First-principles data

* ordered Cd0.25Hg0.25Zn0.5S (P1), P1 order with 54% unlike pairs: PBEsol density 5.403 g/cm³, mean distance to the nearest neighbour 2.372 Å, lattice constant a 6.843 Å, lattice constant b 7.912 Å, lattice constant c 7.915 Å
* SnTe (P-6m2): PBE density 6.214 g/cm³, mean distance to the nearest neighbour 3.228 Å, lattice constant a 4.269 Å, lattice constant c 4.171 Å, mean distance from the Sn site to its 6 nearest neighbours 3.228 Å [experiment: SnTe (cubic, Fm-3m): density = 6.45 g/cm³]
* CrNiCl6 (R3): rev-vdW-DF2 (remark: not the ground state) density 3.186 g/cm³, mean distance to the nearest neighbour 2.306 Å, lattice constant a 5.881 Å, lattice constant c 16.89 Å, mean distance from the Ni site to its 6 nearest neighbours 2.304 Å
* ordered Sn0.25Ge0.5Si0.25O2 (Pmm2): r2SCAN density 6.019 g/cm³, mean distance to the nearest neighbour 1.846 Å, lattice constant a 6.236 Å, lattice constant b 6.370 Å, lattice constant c 5.834 Å
* Na3Ag3P2 (Pmmm): PBEsol density 3.841 g/cm³, mean distance to the nearest neighbour 2.599 Å, lattice constant a 4.811 Å, lattice constant b 5.012 Å, lattice constant c 8.149 Å, mean distance from the Ag site to its first shell of neighbours 2.709 Å
* In4NPAs2 (P1), P1 order with 58% unlike pairs: r2SCAN density 5.637 g/cm³, mean distance to the nearest neighbour 2.387 Å, lattice constant a 7.082 Å, lattice constant b 8.166 Å, lattice constant c 8.173 Å
* PdRh3 (Pm-3m): PBEsol density 12.53 g/cm³, mean distance to the nearest neighbour 2.689 Å, lattice constant a 3.803 Å, mean distance from the Rh site to its 12 nearest neighbours 2.689 Å
* In4SbAs3 (P-43m): PBE density 5.346 g/cm³, mean distance to the nearest neighbour 2.715 Å, lattice constant a 6.302 Å, mean distance from the Sb site to its 4 nearest neighbours 2.815 Å
* NiAg (P4/mmm): PBE density 9.701 g/cm³, mean distance to the nearest neighbour 2.711 Å, lattice constant a 2.744 Å, lattice constant c 3.787 Å, mean distance from the Ag site to its 12 nearest neighbours 2.722 Å
* GaBAs2 (R3m): PBE density 5.084 g/cm³, mean distance to the nearest neighbour 2.199 Å, lattice constant a 3.737 Å, lattice constant c 18.66 Å, mean distance from the B site to its 4 nearest neighbours 2.210 Å
* BiSbS3 (Cm): PBE+D3(BJ) density 5.856 g/cm³, mean distance to the nearest neighbour 2.570 Å, lattice constant a 14.24 Å, lattice constant b 3.848 Å, lattice constant c 8.860 Å, β of the conventional cell 94.11 °
* Li2IrS3 (C2/m): PBEsol density 4.014 g/cm³, mean distance to the nearest neighbour 2.261 Å, lattice constant a 12.76 Å, lattice constant b 6.870 Å, lattice constant c 5.784 Å, β of the conventional cell 99.50 °
* ordered In0.75Ga0.25Sb (P-43m): PBEsol density 5.671 g/cm³, mean distance to the nearest neighbour 2.729 Å, lattice constant a 6.414 Å, mean distance from the Sb site to its 4 nearest neighbours 2.779 Å
* Zr3C2 (P63/mmc): PBEsol density 6.401 g/cm³, mean distance to the nearest neighbour 2.257 Å, lattice constant a 3.296 Å, lattice constant c 16.42 Å, mean distance from the Zr site to its first shell of neighbours 2.297 Å
* LiNO2 (Imm2): PBEsol density 2.183 g/cm³, mean distance to the nearest neighbour 1.502 Å, lattice constant a 3.177 Å, lattice constant b 5.074 Å, lattice constant c 4.997 Å, mean distance from the Li site to its 7 nearest neighbours 2.247 Å
* Mo2S3Se (P3m1): r2SCAN+D3(BJ) density 5.499 g/cm³, mean distance to the nearest neighbour 2.423 Å, lattice constant a 3.201 Å, lattice constant c 12.49 Å, mean distance from the Mo site to its 6 nearest neighbours 2.432 Å
* TiFe6Ge6 (P6/mmm): PBE density 7.712 g/cm³, mean distance to the nearest neighbour 2.517 Å, lattice constant a 5.024 Å, lattice constant c 8.066 Å, mean distance from the Ti site to its 20 nearest neighbours 3.070 Å [experiment: a = 5.012, c = 7.991 Å (diffraction)]
* CaIn2SiGe (I4mm): PBEsol density 5.232 g/cm³, mean distance to the nearest neighbour 2.765 Å, lattice constant a 4.302 Å, lattice constant c 12.70 Å, mean distance from the Ca site to its 8 nearest neighbours 3.271 Å
* CdCu4S5 (R3m): PBEsol density 4.806 g/cm³, mean distance to the nearest neighbour 2.250 Å, lattice constant a 3.667 Å, lattice constant c 46.91 Å, mean distance from the Cu site to its 4 nearest neighbours 2.239 Å
* FeCoO2 (P-3m1): PBEsol density 6.553 g/cm³, mean distance to the nearest neighbour 2.094 Å, lattice constant a 3.045 Å, lattice constant c 13.89 Å
* Si3Ge7 (Cm): PBE density 4.318 g/cm³, mean distance to the nearest neighbour 2.435 Å, lattice constant a 13.29 Å, lattice constant b 4.011 Å, lattice constant c 9.823 Å, β of the conventional cell 119.5 °
* HfV3O8 (Cm): PBEsol density 5.337 g/cm³, mean distance to the nearest neighbour 1.839 Å, lattice constant a 12.21 Å, lattice constant b 3.776 Å, lattice constant c 6.466 Å, β of the conventional cell 106.5 °
* chalcopyrite LiAlTe2: r2SCAN density 3.986 g/cm³, mean distance to the nearest neighbour 2.664 Å, lattice constant a 6.380 Å, lattice constant c 11.84 Å, mean distance from the Al site to its 4 nearest neighbours 2.628 Å [experiment: a = 6.351, c = 11.691 Å]
* Sr2SnZrO6 (Fm-3m): r2SCAN density 5.789 g/cm³, mean distance to the nearest neighbour 2.212 Å, lattice constant a 8.204 Å, mean distance from the Sr site to its 12 nearest neighbours 2.900 Å
* KNaGa2O4 (P1): PBEsol density 4.849 g/cm³, mean distance to the nearest neighbour 2.122 Å, lattice constant a 6.063 Å, lattice constant b 7.344 Å, lattice constant c 7.365 Å
* BiBa2NbO6 (P4/mmm): PBE density 6.897 g/cm³, mean distance to the nearest neighbour 2.268 Å, lattice constant a 4.328 Å, lattice constant c 8.645 Å, mean distance from the Bi site to its 4 nearest neighbours 2.164 Å
* GaB3N2As2 (Imm2): r2SCAN+D3(BJ) density 3.748 g/cm³, mean distance to the nearest neighbour 1.762 Å, lattice constant a 3.080 Å, lattice constant b 16.16 Å, lattice constant c 4.985 Å, mean distance from the Ga site to its 3 nearest neighbours 1.853 Å
* TiSiO4 (Cmmm): PBEsol density 4.253 g/cm³, mean distance to the nearest neighbour 1.825 Å, lattice constant a 6.239 Å, lattice constant b 6.295 Å, lattice constant c 2.783 Å, mean distance from the Ti site to its 6 nearest neighbours 1.939 Å
* CaZn3O4 (P3m1): PBEsol density 4.763 g/cm³, mean distance to the nearest neighbour 2.005 Å, lattice constant a 3.346 Å, lattice constant c 21.59 Å, mean distance from the Ca site to its 4 nearest neighbours 2.167 Å
* AsSb3Se3Te3 (R3m): PBE+D3(BJ) density 6.399 g/cm³, mean distance to the nearest neighbour 2.885 Å, lattice constant a 4.088 Å, lattice constant c 57.02 Å, mean distance from the As site to its 6 nearest neighbours 2.771 Å
* ZnSnO2 (P-6m2): rev-vdW-DF2 density 5.137 g/cm³, mean distance to the nearest neighbour 2.045 Å, lattice constant a 3.311 Å, lattice constant c 14.72 Å, mean distance from the O site to its first shell of neighbours 2.103 Å
* In2CdF4 (I4/mmm): r2SCAN density 5.327 g/cm³, mean distance to the nearest neighbour 2.273 Å, lattice constant a 4.425 Å, lattice constant c 13.31 Å, mean distance from the Cd site to its 6 nearest neighbours 2.224 Å